Computed values

orthorhombic As3 Cs2 (space group Fmmm); r2SCAN+rVV10; volume 38.9 Å³/atom
orthorhombic Rb2 S2 (space group Immm); r2SCAN+rVV10; orientation-averaged dn/dp 24.60 10⁻³ per GPa; maximum stress-optic coefficient 26.43 per TPa; largest longitudinal-mode acousto-optic figure of merit 21.9 10⁻¹⁵ s³/kg; max. Brillouin FOM (n⁷p²/ρv) 333.9 10⁻⁹ m² s/kg
rhombohedral F6 Hg3 O2 Sb1 (space group R-3m); r2SCAN+rVV10, from the optical spectrum; free-carrier plasma energy 2.95 eV
orthorhombic Cu2 Mg3 Sn3 (space group Amm2); r²SCAN; volume 20.7 Å³/atom
orthorhombic C4H4O2N4 (space group Fmmm); HSE06+D3; net magnetization 0.00 Bohr magnetons per atom
Na2MgNi3O8 (space group R-3m), temperature: 300; Boltzmann equation in r2SCAN+U; average lattice thermal conductivity at room temperature (r2SCAN+U) 14.61 W/(m K); minimum over directions of the lattice thermal conductivity κl at room temperature from Boltzmann transport using r2SCAN with a Hubbard U correction 4.18 W/(m K); κL,max/κL,min at room temperature from the r²SCAN+U phonon BTE 4.74; mean fractional linewidth ⟨Γ/ω⟩ at room temperature from the r2SCAN+U phonon Boltzmann equation 0.9 %; relative contribution of phonon coherences to the lattice thermal conductivity at room temperature (BTE, r2SCAN+U) 3 %
CaFeO2 (space group P-4m2); r2SCAN+rVV10; heat of formation -2.32 eV/atom
HgAs2 (space group P-3m1); r2SCAN+D4; ρ 7.09 g/cc
rhombohedral KNbO3; HSE; heat of formation -2.60 eV/atom [experimental value: KNbO3 (orthorhombic perovskite, Amm2): formation enthalpy = -1336 kJ/mol (powder, 298 K, oxide melt solution calorimetry with thermochemical cycle)]
rhombohedral Li1 O3 Re1 (space group R3c); r²SCAN; ρ 8.02 g/cc; cohesive energy per atom 5.39 eV/atom; total DOS at the Fermi energy 0.33 per eV per atom
Cs2CuScI6 (space group Fm-3m); r2SCAN+rVV10; mean effective mass m* of the heavier charge carrier 0.97 mₑ; electron–hole mass asymmetry (larger mean mass divided by smaller) 1.54
orthorhombic Ag1 O6 Pt3 (space group Cmmm); r²SCAN; ρ 11.21 g/cc; decomposition energy (negative if stable) -18 meV per atom; cohesive energy per atom 4.28 eV/atom; total DOS at the Fermi energy 0.23 per eV per atom
BaAuSn3 (space group P4/nmm); r²SCAN; heat of formation -0.52 eV/atom
SrP (space group P-62m); r2SCAN+rVV10; net magnetization 0.00 Bohr magnetons per atom
TiNb2O7 (space group Cm); r²SCAN; heat of formation -3.01 eV/atom
monoclinic Cl1 H2 O2 Tl3 (space group Cm); vdW-DF-cx; heat of formation -0.85 eV/atom
hexagonal In1 S1 Se1 Tl1 (space group P6_3/mmc); r2SCAN+rVV10; calculated Eg 0.59 eV
rhombohedral ordered NaTa0.5Nb0.5O3 (space group R3); r2SCAN+rVV10; volume 12.6 Å³/atom
hexagonal P2 V1 W1 (space group P6_3/mmc), wavelength: 633, thickness: 10; GGA-PBEsol; reflectivity at 633 nm 50 %; plasmonic quality factor −ε1/ε2 at 633 nm 0.00; lightness index L* 75; colour coordinate a* -2; b* value 8; CIELAB chroma 8
orthorhombic N1 Sr2 Tl2 (space group Pmmn); r2SCAN, for the best-conducting or the mean polarisation; ħω_p of the lowest plasmon (most conductive polarisation or polarisation average) 6.14 eV
NdAl2Ge2 (space group P-3m1); r²SCAN; heat of formation -0.52 eV/atom
hexagonal ordered CaMg0.5Cd1.5 (space group P6_3/mmc); GGA-PBEsol; heat of formation -0.32 eV/atom
orthorhombic Cs2 O3 Sn2 (space group Pnma); r2SCAN+rVV10; volume 26.2 Å³/atom [experimental value: volume = 26.63 Å³/atom (diffraction)]
antifluorite Rb2O; HSE; calculated Eg (direct) 3.47 eV